SevenNet-0 (machine-learned potential) gives a (100)-oriented t-hafnium oxide surface (5.3 Å thick film) a surface energy of 1.6 J m-2.
PBE gives β-silicon nitride (space group No. 176) an average volume per atom of 11 Å³ per atom. Experiment gives it a volume of 10.40 Å³/atom (295 K, diffraction).
PBE+D4 gives a (11-20)-oriented rhombohedral bismuth surface (space group No. 166) (13.8 Å thick film) an E_vac − EF of 3.9 eV. In the lab, Bi (R-3m) shows a work function of 4.17 eV (mean of literature values, contact potential).
r2SCAN gives a neutral Ga vacancy (site 2 of 3) in InGaN2 (space group Cm) (36-atom cell, from the pure elements) an energy of formation of 7.3 eV.